First-principles data

PET-MAD-S 1.6 (machine-learned potential) predicts that In6PSb4As (space group C2) has a polycrystalline shear modulus in the Voigt-Reuss-Hill approximation of 22.22 GPa, a VRH Young's modulus of 57.71 GPa, a maximum phonon frequency at Γ (simulation cell) of 288.5 1/cm, a formation energy referenced to the C222 phases of In6PAs5 and In6PSb5 of 5.814 meV atom⁻¹, a Poisson's ratio (Hill) of 0.299 and an empirical-model Hv of 3.355 GPa.
PET-OMAD-S (machine-learned potential) gives ordered ZrSe0.75S0.25 (space group No. 107) a formation energy from the elements of -1.39 eV/atom.
HISS+SOC gives the La-Hf-Ni compound LaHf2Ni (space group No. 123) an average DOS within approximately ±0.2 eV of the Fermi level of 0.770 states/eV per atom.
LDA predicts that ordered In0.25Ga0.75As (space group No. 25) (-1% isotropic strain within the (010) plane) has a computed energy band gap of 0.15 eV. As measured, In0.25Ga0.75As (alloy, F-43m) has a band gap of 1.18 eV (film, strained on GaAs, optical measurement).
rev-vdW-DF2 gives Sn3C3Pb2 (space group R3m) a formation energy from the elements of 0.74 eV/atom.
PBEsol+D3(BJ) gives NaBC (space group No. 187) a V/N of 9.2 Å3/atom.
WC predicts that MgSnN2 (magnesium tin nitride) (space group No. 141) has a computed min. direct gap of 1.929 eV. As measured, MgSnN2 (alloy, Fm-3m) has a band gap of 2.3 eV.
HSE06 predicts that L12 TiRh3 (ε = +3% along [001], all other strain components zero) has a lowest zone-center optical phonon frequency (negative if imaginary) of 147.2 1/cm.